We ran r2SCAN on PbHfO3 (R3c) and found that its volume is 14.2 Å³ per atom. Experimentally, PbHfO3 (Pbam) has a volume of 14.10 Å³/atom (100 K, diffraction).
We ran r2SCAN on MgCu4Sn-type PrMgNi4 and found that its volume is 14.7 Å³ per atom.
When Pb(CO3)2 (P21/c) is calculated with r2SCAN, the volume is 12.0 Å³ per atom.
We ran r2SCAN on LiMgAl3TiSi2O12 (P21) and found that its volume is 10.7 Å³ per atom.